Calculations on ScTaO4 (space group I-4m2) (+3% axial strain in the [100] direction) with GW (G0W0 from PBE) yield a computed lowest direct bandgap of 4.374 eV.
Calculations on SnSiGe2 (space group Pmm2) (ε_biax = -3% in the (010) plane, all other strains zero) with r2SCAN0 (remark: doubtful: the step to a band edge, which was taken from another method's bands, may not hold here) yield a computed lowest direct bandgap of 1.270 eV.
Calculations on LaAlO3 (space group I4/mcm) with hybrid DFT (HSE06) yield a computed lowest direct bandgap of 5.096 eV. In the lab, LaAlO3 (R-3c) shows a band gap of 5.6 eV (single crystal, optical measurement).
With DFT (LDA), we obtain for Pb2ZrSnO6 (space group I4/m) a computed lowest direct bandgap of 2.333 eV.